First-principles data

Task: estimate the DFT (PBEsol) result for CaO₆SrTi₂ (I4̄2m) (at 6 GPa).
Answer: unit-cell parameter a 5.336 Å, lattice parameter c 7.741 Å, mass per unit volume 4.813 g/cc, average nearest-neighbour interatomic distance 2.033 Å, minimum first-shell coordination distance d_min of O 1.927 Å and distance from O to its farthest first-shell neighbor 1.935 Å

Task: estimate the DFT (PBE) result for HfZr4TiN6 (Cm) (-3.6% biaxial strain in the (100) plane).
Answer: unit-cell parameter a 12.49 Å, unit-cell parameter b 3.040 Å, lattice parameter c 7.423 Å, mass per unit volume 8.325 g/cc, average nearest-neighbour interatomic distance 2.175 Å and minimum first-shell coordination distance d_min of Zr 2.181 Å

Q: What does r2SCAN meta-GGA give for CoSiV (F4̄3m)?
A: The unit-cell parameter a is 5.381 Å, the mass per unit volume is 5.881 g/cc, the average nearest-neighbour interatomic distance is 2.330 Å, the minimum first-shell coordination distance d_min of Si is 2.330 Å and the distance from Si to its farthest first-shell neighbor is 2.330 Å.

Task: estimate the DFT (PBE) result for wurtzite indium(III) arsenide (P6₃mc) (-3% biaxial strain in the (0001) plane).
Answer: unit-cell parameter a 4.238 Å, lattice parameter c 7.292 Å, mass per unit volume 5.556 g/cc, average nearest-neighbour interatomic distance 2.632 Å, minimum first-shell coordination distance d_min of In 2.632 Å and distance from In to its farthest first-shell neighbor 2.675 Å
When unstrained InAs (F-43m) is measured, the density is 5.66 g/cm³ (300 K). When unstrained InAs (wurtzite, P63mc) is measured, a = 4.274 Å.

Q: What does DFT (PBEsol) give for Ba₂O₆SnTi (Fm3̄m) (at 2 GPa)?
A: The unit-cell parameter a is 8.072 Å, the mass per unit volume is 6.785 g/cc, the average nearest-neighbour interatomic distance is 2.156 Å, the minimum first-shell coordination distance d_min of Ti is 1.970 Å, the distance from Ti to its farthest first-shell neighbor is 1.970 Å and the (V − V_0)/V_0 is -1.152 %.

Q: What does DFT (PBEsol) give for B33 NiZr (Cmcm) (at 15 GPa)?
A: The unit-cell parameter a is 3.137 Å, the unit-cell parameter b is 9.595 Å, the lattice parameter c is 3.945 Å, the mass per unit volume is 8.386 g/cc, the average nearest-neighbour interatomic distance is 2.559 Å and the minimum first-shell coordination distance d_min of Ni is 2.538 Å.
In experiments on NiZr (Cmcm), a = 3.268, b = 9.937, c = 4.101 Å (diffraction, on the paper's own axes).

Task: estimate the DFT (PBEsol) result for O₄SiSn (P2).
Answer: unit-cell parameter a 5.752 Å, unit-cell parameter b 4.985 Å, lattice parameter c 9.320 Å, mass per unit volume 3.931 g/cc, average nearest-neighbour interatomic distance 1.716 Å and conventional unit-cell parameter β 91.77 deg

Q: What does r2SCAN meta-GGA give for calcium chloride (CaCl₂) (P4₂/mnm)?
A: The unit-cell parameter a is 6.406 Å, the lattice parameter c is 4.170 Å, the mass per unit volume is 2.154 g/cc, the average nearest-neighbour interatomic distance is 2.744 Å, the minimum first-shell coordination distance d_min of Cl is 2.744 Å and the distance from Cl to its farthest first-shell neighbor is 2.745 Å.
Experimentally, CaCl2 (hydrophilite, Pnnm) has a density of 2.15 g/cm³.

Task: estimate the DFT (PBE) result for Mn2SeTe (P-6m2) (-1% biaxial strain in the (11-20) plane).
Answer: unit-cell parameter a 3.900 Å, lattice parameter c 6.275 Å, mass per unit volume 6.296 g/cc, average nearest-neighbour interatomic distance 2.706 Å, minimum first-shell coordination distance d_min of Te 2.809 Å and distance from Te to its farthest first-shell neighbor 2.822 Å

Q: What does DFT (PBE) give for orthorhombic sodium hydroxide (at 6 GPa)?
A: The unit-cell parameter a is 3.273 Å, the unit-cell parameter b is 9.822 Å, the lattice parameter c is 3.450 Å, the mass per unit volume is 2.420 g/cc, the average nearest-neighbour interatomic distance is 1.411 Å and the minimum first-shell coordination distance d_min of O is 0.973 Å.
In experiments on NaOH (Cmcm) at ambient pressure, the density is 2.03 g/cm³. In experiments on NaOH (alpha, orthorhombic, Cmcm), a = 3.404 Å (300 K, Cmcm setting, synchrotron powder X-ray diffraction, on the paper's own axes).

Task: estimate the r²SCAN+rVV10 result for HfGeTi2O8 (Pmm2).
Answer: unit-cell parameter a 3.095 Å, unit-cell parameter b 3.684 Å, mass per unit volume 6.045 g/cc, average nearest-neighbour interatomic distance 1.887 Å, minimum first-shell coordination distance d_min of Ti 1.826 Å and distance from Ti to its farthest first-shell neighbor 1.957 Å

Task: estimate the rev-vdW-DF2 result for GeMgO₄Sn₂ (Cm).
Answer: unit-cell parameter a 5.446 Å, unit-cell parameter b 5.428 Å, lattice parameter c 9.525 Å, mass per unit volume 4.867 g/cc, average nearest-neighbour interatomic distance 2.033 Å and conventional unit-cell parameter β 105.1 deg

Q: What does DFT (PBEsol) give for Al₃Ga₃Zr₂ (I4̄m2) (-1.6% biaxial strain in the (001) plane)?
A: The unit-cell parameter a is 3.906 Å, the lattice parameter c is 17.21 Å, the mass per unit volume is 5.978 g/cc, the average nearest-neighbour interatomic distance is 2.764 Å, the minimum first-shell coordination distance d_min of Al is 2.762 Å and the distance from Al to its farthest first-shell neighbor is 2.998 Å.

Q: What does PBE+U give for Bi₂CaO₉V₂ (Aea2)?
A: The unit-cell parameter a is 5.459 Å, the unit-cell parameter b is 23.76 Å and the lattice parameter c is 5.576 Å.

Q: What does DFT (PBE) give for AuBe5-type ZrNi5 (F-43m) (+1.2% biaxial strain in the (111) plane)?
A: The unit-cell parameter a is 6.737 Å, the mass per unit volume is 8.359 g/cc, the average nearest-neighbour interatomic distance is 2.488 Å, the minimum first-shell coordination distance d_min of Ni is 2.348 Å, the distance from Ni to its farthest first-shell neighbor is 2.930 Å and the strain along the (111) plane normal is -0.922 %.
In the lab, unstrained ZrNi5 (F-43m) shows a = 6.708 Å (powder, X-ray diffraction).

Task: estimate the PBE+U result for F₁₂LiNi₃Rb₂ (C2/m).
Answer: unit-cell parameter a 12.00 Å, unit-cell parameter b 7.229 Å, lattice parameter c 7.018 Å and conventional unit-cell parameter β 122.8 deg

Q: What does r2SCAN meta-GGA give for Hf2ZrTiO8 (Cm)?
A: The unit-cell parameter a is 11.04 Å, the unit-cell parameter b is 3.950 Å, the lattice parameter c is 7.869 Å, the mass per unit volume is 6.454 g/cc, the average nearest-neighbour interatomic distance is 2.006 Å and the conventional unit-cell parameter β is 110.7 deg.

Q: What does DFT (PBEsol) give for AgBrNiP (R3m)?
A: The unit-cell parameter a is 3.319 Å, the lattice parameter c is 22.32 Å, the mass per unit volume is 6.490 g/cc and the average nearest-neighbour interatomic distance is 2.359 Å.

Task: estimate the DFT (PBEsol) result for sodium ferrite (NaFeO₂) (C2/m).
Answer: unit-cell parameter a 5.337 Å, unit-cell parameter b 2.945 Å, lattice parameter c 5.588 Å, mass per unit volume 4.433 g/cc, average nearest-neighbour interatomic distance 2.086 Å and conventional unit-cell parameter β 109.0 deg
When NaFeO2 (phase not stated) is measured, the density is 4.05 g/cm³.

Q: What does DFT (PBEsol) give for β-quartz silicon dioxide (-1.2% biaxial strain in the (11-20) plane)?
A: The unit-cell parameter a is 5.051 Å, the lattice parameter c is 5.492 Å, the mass per unit volume is 2.438 g/cc, the average nearest-neighbour interatomic distance is 1.611 Å, the minimum first-shell coordination distance d_min of O is 1.610 Å and the distance from O to its farthest first-shell neighbor is 1.614 Å.
In experiments on unstrained SiO2 (high quartz (hexagonal, called α in source), P6222), the density is 2.533 g/cm³ (high-temperature form). In experiments on unstrained SiO2 (β-quartz, P6222), a = 4.999, c = 5.459 Å.

Q: What does DFT (PBE) give for AlFeY (Amm2)?
A: The unit-cell parameter a is 8.595 Å, the unit-cell parameter b is 5.395 Å and the lattice parameter c is 9.388 Å.

Q: What does DFT (PBEsol) give for Cd₃Mg₂S₄Te (I4̄m2)?
A: The unit-cell parameter a is 4.206 Å, the lattice parameter c is 28.80 Å, the mass per unit volume is 4.183 g/cc and the average nearest-neighbour interatomic distance is 2.515 Å.

Task: estimate the PBE+U result for Cs₃K₃MnO₄ (P6₃mc).
Answer: unit-cell parameter a 9.439 Å and lattice parameter c 6.712 Å

Task: estimate the DFT (PBEsol) result for Br₂ClCsSc (P4/mmm) (+2.25% biaxial strain in the (110) plane).
Answer: unit-cell parameter a 5.373 Å, lattice parameter c 5.165 Å, mass per unit volume 4.159 g/cc, average nearest-neighbour interatomic distance 2.852 Å, minimum first-shell coordination distance d_min of Sc 2.582 Å and distance from Sc to its farthest first-shell neighbor 2.686 Å

Task: estimate the DFT (PBE) result for MoSi₆W₂ (Fmmm) (-0.8% uniaxial strain along [010]).
Answer: unit-cell parameter a 4.567 Å, unit-cell parameter b 7.807 Å, lattice parameter c 13.71 Å, mass per unit volume 8.591 g/cc, average nearest-neighbour interatomic distance 2.592 Å and minimum first-shell coordination distance d_min of Si 2.582 Å

Q: What does DFT (PBE) give for Pr3CrCu2 (I41/amd)?
A: The unit-cell parameter a is 9.343 Å and the lattice parameter c is 13.03 Å.

Q: What does DFT (PBEsol) give for N₃NbZr₂ (P3̄m1) (-1% biaxial strain in the (0001) plane)?
A: The unit-cell parameter a is 3.151 Å, the lattice parameter c is 7.827 Å, the mass per unit volume is 7.829 g/cc, the average nearest-neighbour interatomic distance is 2.230 Å, the minimum first-shell coordination distance d_min of Nb is 2.207 Å and the distance from Nb to its farthest first-shell neighbor is 2.207 Å.

Q: What does DFT (PBE) give for MgO₂Zn (P3m1)?
A: The unit-cell parameter a is 3.298 Å, the lattice parameter c is 5.204 Å, the mass per unit volume is 4.122 g/cc and the average nearest-neighbour interatomic distance is 1.995 Å.

Task: estimate the r2SCAN meta-GGA result for defect chalcopyrite mercury indium selenide.
Answer: unit-cell parameter a 5.945 Å, lattice parameter c 11.67 Å, mass per unit volume 6.009 g/cc and average nearest-neighbour interatomic distance 2.621 Å
In the lab, HgIn2Se4 (I-4) shows a = 5.764, c = 11.8 Å and a density of 6.3 g/cm³ (defect chalcopyrite).

Task: estimate the DFT (PBEsol) result for Bi₂GdIO₄ (P4/mmm) (at 2 GPa).
Answer: unit-cell parameter a 3.898 Å, lattice parameter c 9.332 Å, mass per unit volume 8.970 g/cc, average nearest-neighbour interatomic distance 2.415 Å, minimum first-shell coordination distance d_min of Gd 2.392 Å and distance from Gd to its farthest first-shell neighbor 2.392 Å
Measurements on Bi2GdIO4 (P4/mmm) at ambient pressure find a = 3.926, c = 9.578 Å (diffraction).

Q: What does DFT (PBE) give for GeSb₄Se₈Sn (Cm) (+1% uniaxial strain along [100])?
A: The unit-cell parameter a is 13.14 Å, the unit-cell parameter b is 5.782 Å, the lattice parameter c is 11.81 Å, the mass per unit volume is 5.296 g/cc, the average nearest-neighbour interatomic distance is 2.668 Å and the minimum first-shell coordination distance d_min of Sb is 2.629 Å.

Task: estimate the DFT (PBE) result for CoNiSi₂ (P2₁) (+3% uniaxial strain along [001]).
Answer: unit-cell parameter a 4.416 Å, unit-cell parameter b 4.424 Å, lattice parameter c 4.602 Å, mass per unit volume 6.420 g/cc, average nearest-neighbour interatomic distance 2.341 Å and minimum first-shell coordination distance d_min of Ni 2.354 Å